Simulation summary

Compound	Space group	System	experiment	Theory	Remark	Calculated E_gap [eV]
ordered Sr₀.₅Ca₀.₅Te	P4/mmm	-	-	HSE06 hybrid DFT	-	2.42
Hf₂SnS₃Se₃	P3m1	-	-	HISS	-	1.19
MgSO₄ (magnesium sulfate)	I4₁/amd	-	-	HSE06 hybrid DFT	-	7.95
LaSeF (lanthanum fluoride selenide)	R3̄m	on the lattice of LaSF	unstrained LaSeF (P4/nmm): band gap = 2.2 eV	GW (G0W0 from r²SCAN)	-	3.52
RuCo2Ag	P3m1	-	-	HSE06 hybrid DFT	doubtful	0.00
B5N2P2As	R3m	-	-	r²SCAN+SOC	-	0.43
AlB₅N₆	P3m1	-	-	vdW-DF2	-	3.93
V4GePN2	P-6m2	-	-	HSE06 hybrid DFT	-	0.00
Rb₃PSe₄	I4̄3m	on the lattice of Rb3SbSe4	-	DD-r²SCANH	-	3.85
OsSb₂ (osmium diantimonide)	Pnnm	-	band gap = 0.2 eV	M06	-	1.61
ordered Mg₀.₅Zn₀.₅S	P3m1	+3% uniaxial strain along [1-100], other dimensions held	-	RS-DDH	-	3.94
Be₄CdTe₅ (beryllium cadmium telluride)	I4̄m2	-	-	HISS	-	2.73
Ba₅N₂S₂	C2/m	-	-	GGA-PBEsol	-	0.70
Mn₂B (dimanganese boride)	I4/mcm	+2% biaxial strain in the (100) plane	unstrained Mn2B (phase not stated): band gap = 0 eV (a metal, no gap)	HSEsol	-	0.00
Sr3PbO4	Amm2	+1.5% biaxial strain in the (100) plane	-	MGGAC	-	2.30
AsSAt	P21/m	-	-	HSE03	-	1.50